Simulation summary

TaH (space group Cccm, no. 66) by r2SCAN meta-GGA -> mean atomic volume 10.2 A^3/atom
TiO3 (space group P63/mmc, no. 194) by DFT (PBEsol) -> mean atomic volume 13.8 A^3/atom
PtCo2Ti (space group P4/mmm, no. 123), -1.5% biaxial strain in the (001) plane by SevenNet-l3i5 (machine-learned potential) -> mean atomic volume 12.9 A^3/atom
Al6N5P (space group P31m) by r2SCAN meta-GGA -> mean atomic volume 11.7 A^3/atom
Rb2CP2 (space group C2/m, no. 12) by rSCAN -> mean atomic volume 32.8 A^3/atom
Zn3PI3 (space group Pm, no. 6) by DFT-LDA -> mean atomic volume 28.1 A^3/atom
HfSnO4 (space group C2/c), -0.75% biaxial strain in the (100) plane by r2SCAN meta-GGA -> mean atomic volume 11.2 A^3/atom
MgAl2O4 spinel (space group Fd-3m) by r2SCAN meta-GGA -> mean atomic volume 9.4 A^3/atom [measured: volume = 9.87 Å³/atom (diffraction)]
Mg4SrK (space group F-43m, no. 216) by DFT-LDA -> mean atomic volume 30.0 A^3/atom
SnRbKCl6 (space group P3m1, no. 156) by SOGGA -> mean atomic volume 28.5 A^3/atom
TlCaSbBr2Cl4 (space group C2, no. 5), -3% uniaxial strain along [001] by MACE-MPA-0 (machine-learned potential) -> mean atomic volume 36.0 A^3/atom
V2Ba2O7 (space group C2/m, no. 12) by r2SCAN meta-GGA -> mean atomic volume 18.3 A^3/atom
Y4ScN5 (space group I4/m, no. 87) by DFT (PBEsol) -> mean atomic volume 13.7 A^3/atom
Hf2V3NbN6 (space group P-6m2) by PET-OMAD-S (machine-learned potential) -> mean atomic volume 9.7 A^3/atom
AlGa2ScN4 (space group P3m1, no. 156), -3% biaxial strain in the (0001) plane by OFR2 -> mean atomic volume 11.4 A^3/atom
PtTiS3Se (space group P3m1, no. 156), +0.8% biaxial strain in the (0001) plane by r²SCAN+D3(BJ) -> mean atomic volume 20.0 A^3/atom
Ga2Tl2Se3Te (space group R3m, no. 160), +2.4% biaxial strain in the (0001) plane by DFT-LDA -> mean atomic volume 28.6 A^3/atom
CuLuBaSe3 (space group Cmcm, no. 63) by PET-MAD-S 1.6 (machine-learned potential) -> mean atomic volume 25.1 A^3/atom
Ga5PAsSb3 (space group Imm2, no. 44), at 1 GPa by PBEsol+D3 -> mean atomic volume 25.1 A^3/atom
Mg2Na2Si2O7 (space group P-31m, no. 162) by DFT (PBEsol) -> mean atomic volume 10.7 A^3/atom
Sr2FeNbO6 (space group Fm-3m) by revTPSS (remark: not the ground state) -> mean atomic volume 12.9 A^3/atom
ZnBa2H6 (space group P-3m1, no. 164), +2.4% biaxial strain in the (0001) plane by r²SCAN+D4 -> mean atomic volume 13.6 A^3/atom
HfBaSbP (space group Cm, no. 8) by optPBE-vdW -> mean atomic volume 28.6 A^3/atom
CoScC2 (space group P4/nmm, no. 129) by DFT (PBEsol) -> mean atomic volume 9.8 A^3/atom
Cu3RuY4 (space group P4/mmm, no. 123) by HSE06 hybrid DFT -> mean atomic volume 20.9 A^3/atom
BeSiSb2 (space group I-42d) by MS-B86bl -> mean atomic volume 24.9 A^3/atom
4H-ZnS (space group P63mc, no. 186), +1.6% uniaxial strain along [0001] by PET-OMAD-S (machine-learned potential) -> mean atomic volume 19.4 A^3/atom [measured: unstrained ZnS (4-layer polytype, P63mc): volume = 19.81 Å³/atom (diffraction)]
alpha-O (space group C2/m), at 4.5 GPa by r²SCAN+D3(BJ) -> mean atomic volume 12.3 A^3/atom
CoTiGe2Si2 (space group R3m, no. 160) by r²SCAN+rVV10 -> mean atomic volume 15.2 A^3/atom
AlGa3As2Sb2 (space group P3m1, no. 156), -2% biaxial strain in the (11-20) plane by DFT (PBEsol) -> mean atomic volume 24.9 A^3/atom
Mo6PtRh (space group Pm-3) by BEEF-vdW -> mean atomic volume 15.7 A^3/atom
AlRuNb4N2 (space group P-6m2, no. 187) by r²SCAN+D3(BJ)-ATM -> mean atomic volume 13.9 A^3/atom